First-principles data

AgTlS (Pnma), neutral Cu interstitial, 24-atom cell, from the pure elements by SevenNet-l3i5 (machine-learned potential) (remark: doubtful: it relaxed to a cell whose proportions differ from the given one's by over 8%) => defect formation energy 0.41 eV
Be2Zr (P6/mmm), (10-11) surface, 9.2 Å film by r2SCAN meta-GGA => density of states within about 0.2 eV of the Fermi level 0.533 states/eV per atom
Cd4HgS2Se3 (R3m), (11-20) surface, 8.5 Å film by DFT (PBEsol) => ionization potential 5.70 eV
V3Cr4 (R-3, no. 148) by DFT-LDA => density of states within about 0.4 eV of the Fermi level 0.853 states/eV per atom
TiMo3S7Te (P3m1, no. 156), neutral vacant S site (site 5 of 7), 36-atom supercell by PBEsol+DMFT => largest lasting moment of a d shell in the paramagnet 0.306 μB, largest instantaneous moment of a d shell 1.790 μB
TiTaMoRh (F-43m, no. 216), (110) surface, 11.1 Å thick film by PET-OMAD-S (machine-learned potential) => surface energy 2.53 J/m²
Fe5AlSi4 (P4/mmm, no. 123), (101) surface, 10.8 Å thick film by DFT (PBEsol) => net moment 0.24 μB per atom
TaPd (P4/mmm, no. 123), (110) surface, 3.9 Å thick film by HSE06 hybrid DFT => work function 4.08 eV
CaH2ZnSiO5 (Cc, no. 9), N-on-O substitution (site 5 of 5), 1 in every 20 substituted by evGW@r2SCAN => calculated gap between filled and empty levels 4.428 eV
C14 TiCr2 (P63/mmc) by HSE06 hybrid DFT => density of states within about 0.4 eV of the Fermi level 0.444 states/eV per atom
monoclinic CoGeO3, (001) surface, 9.9 Å thick film by r2SCAN meta-GGA => electron affinity 4.63 eV
Ti6Sn2O (P-3m1, no. 164) by SOGGA => density of states within about 0.2 eV of the Fermi level 0.989 states/eV per atom
IrNi (R-3m), Pt substituting for Ni, 1 in 16 by PET-OMat-S (machine-learned potential) => substitution energy 0.07 eV
YCoGe2 (Cmcm, no. 63), (001) surface, 4.1 Å thick film by HSE06 hybrid DFT => calculated band gap 0.00 eV
γ′-Ni3Al (Pm-3m, no. 221), Ge-on-Al substitution, x_Ge = 11.1% by DFT (PBEsol) => density of states within about 0.4 eV of the Fermi level 0.947 states/eV per atom, spin polarisation near the Fermi level -21.47 %, net spin moment of the cell 5.467 μB, largest spin moment on one atom 0.226 μB
HfTiCu, (110) film, about 11 Å thick, with gold in place of the outermost copper by optPBE-vdW => work function 4.29 eV
Pb4SnS3Se2 (Cm, no. 8), (010) surface, 8.4 Å thick film by DFT (PBEsol) => surface energy 0.33 J/m²
Mg2In3GaO8 (R-3m), Zn substituting for In, 1 in 12 by DFT-LDA => net spin moment of the cell 1 μB, largest spin moment on one atom 0.114 μB
ordered In0.5Ga0.125Al0.375P (Pm, no. 6), Ge-on-Al substitution (site 3 of 3), 1 in every 6 substituted by r2SCAN+D3(BJ)-ATM (remark: doubtful: the moment doesn't fit the electron count, so bands are partly filled on this k-mesh) => net spin moment of the cell 0.556 μB, largest spin moment on one atom 0.097 μB
Ti6CN2 (P42/mnm) by r2SCAN meta-GGA => energy of formation -1.25 eV per atom
Ca2Pt2GaSn3 (Cm, no. 8), (010) surface, 6.6 Å thick film by PET-MAD-S 1.6 (machine-learned potential) => surface energy 0.99 J/m²
LuTaO4 (C2/m, no. 12), (110) surface, 11.3 Å thick film by HSE06 hybrid DFT => calculated smallest direct gap 5.831 eV
YRhInGa4 (P4/mmm, no. 123) by HSE06 hybrid DFT => density of states within about 0.4 eV of the Fermi level 0.240 states/eV per atom
Mn10B4GaGe (I422, no. 97) by r2SCAN meta-GGA => density 7.071 g/cm³, mean distance to the nearest neighbour 2.152 Å, lattice constant a 5.643 Å, lattice constant c 10.84 Å, mean distance from Ga to its 10 nearest neighbours 2.512 Å, mean distance from Ge to its 10 nearest neighbours 2.507 Å
CoTeS2 (R-3m, no. 166), P-on-S substitution, x_P = 12.5% by MVS => density of states within about 0.4 eV of the Fermi level 0.476 states/eV per atom
Cu2HgSnSe3S (Cm, no. 8) by r2SCAN meta-GGA => energy of mixing from Cu2HgSnSe4 and Cu2HgSnS4 in the I-42m structure 1.956 meV/atom
FrLuSe2 (R-3m, no. 166), (11-20) surface, 4.1 Å thick film by mBEEF => electron affinity 2.14 eV
YbZnSn (P63mc), (11-20) surface, 9.2 Å film by r2SCAN+rVV10 => work function 3.81 eV
InSbS3 (C2/m, no. 12) by HSE06+D3 => lattice constant a 19.20 Å, lattice constant b 3.975 Å, lattice constant c 6.443 Å, density 4.505 g/cm³, mean distance to the nearest neighbour 2.519 Å, β of the conventional cell 93.75 °
orthorhombic-II HfO2 by r2SCAN meta-GGA => volume 9.8 Å³ per atom [experiment: HfO2 (P21/c): volume = 11.53 Å³/atom (diffraction)]
CaZn (P6_3/mmc, no. 194), Mg-on-Zn substitution (site 2 of 2), 1 in every 16 substituted by MACE-MPA-0 (machine-learned potential) => substitution energy 0.70 eV
Cs4TlCl5 (I4, no. 79) by r2SCAN+SOC (remark: doubtful: it includes the strain energy of another functional's geometry) => energy of formation -2.01 eV per atom